Computed values

In the lab, AlN (F-43m) shows a band gap of 5.34 eV (zinc blende, indirect). GW (G0W0 from PBE) predicts that AlN [F-43m] has a calculated E$_{gap}$ of 4.78 eV.
Experiment gives bulk LiBiO3 (Pccn) a band gap of 1.63 eV. PBE0@PBE gives the (11$\bar{2}$0) face of rhombohedral LiBiO$_3$ [R$\bar{3}$c, #167] (d$_{slab}$ = 10.8 Å) a calculated E$_{gap}$ of 1.95 eV.
DFT-PBEsol gives rhombohedral Lu$_4$IrCuZn$_2$ [R$\bar{3}$m, #166] a calculated E$_{gap}$ of 0.00 eV.
Measurements on BaZrO3 (Pm-3m) find a band gap of 5.0 eV (perovskite, powder, optical spectroscopy). HSE06@PBE predicts that cubic BaZrO$_3$ [Pm$\bar{3}$m, #221] has a calculated E$_{gap}$ of 5.06 eV.
When bulk CaF2 (Fm-3m) is measured, the band gap is 12.0 eV. PBE0@PBE predicts that the (001) face of orthorhombic CaF$_2$ (d$_{slab}$ = 7.0 Å) has a calculated E$_{gap}$ of 9.56 eV.
DFT-PBE predicts that the (110) face of B19 TiPd (d$_{slab}$ = 9.6 Å) has a calculated E$_{gap}$ of 0.00 eV.
Experiment gives bulk GaP (zincblende, F-43m) a band gap of 2.25 eV (indirect). revPBE gives the (110) surface of zinc-blende GaP [F-43m] (17.5 Å film) a calculated E$_{gap}$ of 1.27 eV.
DFT-r2SCAN gives the (010) face of orthorhombic CrTiZrN$_3$ [Imm2, #44] (d$_{slab}$ = 8.8 Å) a calculated E$_{gap}$ of 0.00 eV.
HSE03 gives the (11$\bar{2}$0) face of rhombohedral TlBiSe$_2$ [R$\bar{3}$m, #166] (d$_{slab}$ = 8.6 Å) a calculated E$_{gap}$ of 1.62 eV.
Experimentally, bulk ZrGeTe4 (Cmc21) has a band gap of 0.5 eV (photoresponse onset). DFT-HSE06 gives a sheet of ZrGeTe4 [Cmc21] (1 layer) a calculated E$_{gap}$ of 1.25 eV.
PBE+D3 predicts that triclinic ZnCd$_3$Se$_4$O$_{12}$ [P$\bar{1}$, #2] has a calculated E$_{gap}$ of 3.33 eV.
Experimentally, In0.5Ga0.5P (alloy, F-43m) has a band gap of 1.9 eV (298 K, direct, random alloy (disordered Ga/In)). GW (G0W0 from PBE) predicts that CuAu-ordered In$_{0.5}$Ga$_{0.5}$P has a calculated E$_{gap}$ of 1.33 eV.